Within HSE06, trigonal CsCm(SeO4)2 in #147 is found to have a computed least direct gap of 5.62 eV and a computed band gap with spin-orbit coupling of 5.04 eV.

Experimentally, Ag2SnTe3 (phase not stated) has a band gap of 0.08 eV (electrical). orthorhombic Ag2SnTe3 in #36 was studied in HSE06, where its computed least direct gap equals 0.61 eV, its computed band gap with spin-orbit coupling equals 0.37 eV and its computed least direct gap with spin-orbit coupling equals 0.37 eV.

Within HSE06, monoclinic Tl3La2HoS6 in #12 (remark: 4f levels left out) is found to have a computed least direct gap of 2.68 eV, a computed band gap with spin-orbit coupling of 2.26 eV and a computed least direct gap with spin-orbit coupling of 2.63 eV.

monoclinic Na2Er2O(BO3)2 in #14 was studied in HSE06 (remark: 4f levels left out), where its computed least direct gap equals 6.17 eV.

Within HSE06, monoclinic C12H10Cl2N2S2 in #9 is found to have a computed least direct gap of 3.41 eV and a computed band gap with spin-orbit coupling of 3.38 eV.

Y4N2Te3 in P21/c was studied in r2SCAN+rVV10, where its computed least direct gap equals 2.00 eV and its computed band gap with spin-orbit coupling equals 1.78 eV.

As measured, Sr2Si5N8 (Pmn21) has a band gap of 4.68 eV (orthorhombic, powder, diffuse reflection spectroscopy). Within GW (G0W0 from r2SCAN), Sr2Si5N8 in Pmn21 is found to have a computed least direct gap of 5.10 eV, a quasiparticle weight at valence top of 0.79, a quasiparticle weight at conduction bottom of 0.84, a computed band gap with spin-orbit coupling of 5.06 eV and a computed least direct gap with spin-orbit coupling of 5.10 eV.

Within r2SCAN+rVV10, orthorhombic RbBaAs in #62 is found to have a computed least direct gap of 1.43 eV.

Within HSE06, orthorhombic YAuOS in #17 is found to have a computed least direct gap of 2.99 eV, a computed band gap with spin-orbit coupling of 2.85 eV and a computed least direct gap with spin-orbit coupling of 2.85 eV.

Within HSE06, monoclinic K2NaCo2F7 in #5 is found to have a computed least direct gap of 5.10 eV.

monoclinic NiMnIO6 in #15 was studied in r2SCAN+U, where its computed least direct gap equals 0.15 eV and its computed band gap with spin-orbit coupling equals 0.06 eV.

In4As3P in P-43m was studied in HSE06, where its computed least direct gap equals 0.66 eV and its computed band gap with spin-orbit coupling equals 0.58 eV.

Within HSE06, orthorhombic ThS3 in #63 is found to have a computed least direct gap of 2.66 eV, a computed band gap with spin-orbit coupling of 2.62 eV and a computed least direct gap with spin-orbit coupling of 2.67 eV.

HfZrO4 in P21 was studied in GW (G0W0 from r2SCAN), where its computed least direct gap equals 6.25 eV, its quasiparticle weight at valence top equals 0.77, its quasiparticle weight at conduction bottom equals 0.82, its computed band gap with spin-orbit coupling equals 6.06 eV and its computed least direct gap with spin-orbit coupling equals 6.23 eV.

Within HSE06, monoclinic BaCaCuF7 in #14 is found to have a computed least direct gap of 3.69 eV.

triclinic KTlRuO4 in #2 was studied in HSE06, where its computed least direct gap equals 2.30 eV.

Within HSE06, monoclinic KCe2Br6 in #12 is found to have a computed least direct gap of 0.75 eV.

Within HSE06, monoclinic TlNiSbS3 in #11 is found to have a computed least direct gap of 0.84 eV and a computed band gap with spin-orbit coupling of 0.77 eV.

orthorhombic NaYPaS4 in #74 was studied in HSE06, where its computed least direct gap equals 1.75 eV.

trigonal RbPbYCl6 in #163 was studied in HSE06, where its computed least direct gap equals 5.74 eV, its computed band gap with spin-orbit coupling equals 4.76 eV and its computed least direct gap with spin-orbit coupling equals 4.76 eV.

orthorhombic YMnInS3 in #62 was studied in HSE06, where its computed least direct gap equals 2.49 eV.

rhombohedral HgSnCl2 in #166 was studied in HSE06, where its computed least direct gap equals 2.58 eV, its computed band gap with spin-orbit coupling equals 1.95 eV and its computed least direct gap with spin-orbit coupling equals 2.54 eV.

monoclinic K2PbSc2O6 in #12 was studied in r2SCAN, where its computed least direct gap equals 3.02 eV and its computed band gap with spin-orbit coupling equals 2.92 eV.

SrCu(SeO4)2 in P-1 was studied in r2SCAN, where its computed least direct gap equals 1.35 eV.

tetragonal Tl2CaCdF6 in #123 was studied in HSE06, where its computed least direct gap equals 5.48 eV, its computed band gap with spin-orbit coupling equals 5.29 eV and its computed least direct gap with spin-orbit coupling equals 5.31 eV.

rhombohedral CsUSe2 in #166 was studied in HSE06, where its computed least direct gap equals 0.66 eV.

triclinic AuSnF6 in #2 was studied in r2SCAN+rVV10, where its computed least direct gap equals 1.59 eV and its computed band gap with spin-orbit coupling equals 1.39 eV.

Within GW (G0W0 from r2SCAN), tetragonal Ba3V2O7 in #139 is found to have a computed least direct gap of 1.44 eV, a computed band gap with spin-orbit coupling of 1.34 eV, a quasiparticle weight at valence top of 0.69 and a quasiparticle weight at conduction bottom of 0.70.

LiTaRuSi in F-43m was studied in HSE06, where its computed least direct gap equals 2.25 eV, its computed band gap with spin-orbit coupling equals 1.13 eV and its computed least direct gap with spin-orbit coupling equals 2.05 eV.

Within HSE06, rhombohedral Na3Y3ZrS8 in #166 is found to have a computed least direct gap of 2.80 eV and a computed band gap with spin-orbit coupling of 2.77 eV.

Within HSE06, BiInS2 in P3m1 is found to have a computed least direct gap of 1.76 eV, a computed band gap with spin-orbit coupling of 1.05 eV and a computed least direct gap with spin-orbit coupling of 1.05 eV.

Within HSE06, Ca5FeSi6O18 in P-1 is found to have a computed least direct gap of 4.06 eV.